MEAM (force field) run on cubic CoPt7 (space group Fm-3m, no. 225) finished: cell volume per atom = 14.7 Å³/atom
DFT-PBEsol run on rhombohedral K2FeRuO6 (space group R-3m, no. 166) finished: cell volume per atom = 11.3 Å³/atom
PET-OMat-S (machine-learned potential) run on monoclinic Ca3NiCu (space group P21/m, no. 11) finished: cell volume per atom = 25.4 Å³/atom
PET-OMat-S (machine-learned potential) run on orthorhombic TiRu6Si5 (space group Cmmm, no. 65) finished: cell volume per atom = 12.9 Å³/atom
HSEsol run on orthorhombic Ti5Re2Mo (space group Pmm2, no. 25) finished: cell volume per atom = 15.5 Å³/atom
SevenNet-l3i5+D3(BJ) (machine-learned potential) run on rhombohedral Sr2YSbO6 (space group R-3, no. 148) finished: cell volume per atom = 14.3 Å³/atom
MACE-MPA-0 (machine-learned potential) run on triclinic Ti2GaSnGe2 (space group P1, no. 1) finished: cell volume per atom = 17.1 Å³/atom
DFT-r2SCAN run on Co3Pt2Al (space group P4/mmm) finished: cell volume per atom = 13.0 Å³/atom
PET-OMat-S+D3(BJ) (machine-learned potential) run on orthorhombic Cs4CdFeF8 (space group Cmmm, no. 65) finished: cell volume per atom = 20.7 Å³/atom
DFT-r2SCAN run on rhombohedral Cd5SSeTe3 (space group R3m, no. 160) finished: cell volume per atom = 31.9 Å³/atom
DFT-PBEsol run on Cu2ZnCl4 (space group I-42m) finished: cell volume per atom = 21.0 Å³/atom
DFT-PBEsol run on tetragonal SrRhSn (space group P4/nmm, no. 129) finished: cell volume per atom = 25.0 Å³/atom
BLYP run on tetragonal aluminium monoxide (AlO) (space group I4/mmm, no. 139) finished: cell volume per atom = 13.7 Å³/atom
DFT-r2SCAN run on cubic Ir4InSe8 (space group F-43m, no. 216) finished: cell volume per atom = 23.1 Å³/atom
DFT-HSE06 run on BaCaO2 (space group Pnma) finished: cell volume per atom = 17.6 Å³/atom
r2SCAN+rVV10 run on ScNiLiAl (space group Imm2) finished: cell volume per atom = 14.4 Å³/atom
MACE-MPA-0 (machine-learned potential) run on monoclinic Ga2AlB2As5 (space group Cm, no. 8) finished: cell volume per atom = 19.4 Å³/atom
DFT-r2SCAN run on orthorhombic CaCdOS (space group Pmm2, no. 25) finished: cell volume per atom = 18.3 Å³/atom
DFT-HSE06 run on tetragonal TiV3Mo4Pd4 (space group I4mm, no. 107) finished: cell volume per atom = 14.7 Å³/atom
PET-OMAD-S+D3(BJ) (machine-learned potential) run on orthorhombic WSTe (space group Pmma, no. 51) finished: cell volume per atom = 19.8 Å³/atom
DFT-HSE06 run on monoclinic Rb2PbGe2Se4 (space group C2/m, no. 12) finished: cell volume per atom = 30.4 Å³/atom
HISS run on trigonal FrAgSnF6 (space group P312, no. 149) finished: cell volume per atom = 22.8 Å³/atom
DFT-PBEsol run on orthorhombic CsAsS3 (space group Immm, no. 71) finished: cell volume per atom = 30.2 Å³/atom
optPBE-vdW run on cubic LaCrCl6 (space group Fm-3m, no. 225) finished: cell volume per atom = 33.8 Å³/atom
PET-MAD-S 1.6 (machine-learned potential) run on orthorhombic scandium arsenide (ScAs) (space group Cmcm, no. 63) finished: cell volume per atom = 21.0 Å³/atom; vs experimental value: ScAs (Fm-3m): volume = 20.39 Å³/atom (diffraction)
DFT (LDA) run on tetragonal AgCd2AlS4 (space group I-42m, no. 121) finished: cell volume per atom = 21.9 Å³/atom
DFT-PBEsol run on C40 niobium disilicide (space group P6422, no. 181) finished: cell volume per atom = 14.4 Å³/atom; vs experimental value: volume = 14.60 Å³/atom (diffraction)
SevenNet-l3i5+D3(BJ) (machine-learned potential) run on KC2N5H4O6 (space group P1) (remark: doubtful: it relaxed to a cell whose proportions differ from the given one's by over 8%) finished: cell volume per atom = 12.0 Å³/atom
DFT-r2SCAN run on cubic CsVN2 (space group Fd-3m, no. 227) finished: cell volume per atom = 18.1 Å³/atom
DFT-PBEsol run on hexagonal Au3Cu3Ga (space group P63/m, no. 176) finished: cell volume per atom = 14.6 Å³/atom
rev-vdW-DF2 run on orthorhombic Pd5SnTeSe (space group Cmmm, no. 65) finished: cell volume per atom = 19.1 Å³/atom
r2SCAN+rVV10 run on hexagonal MgCuAs (space group P63mc, no. 186) finished: cell volume per atom = 16.2 Å³/atom; vs experimental value: MgCuAs (P4/nmm): volume = 16.31 Å³/atom (diffraction)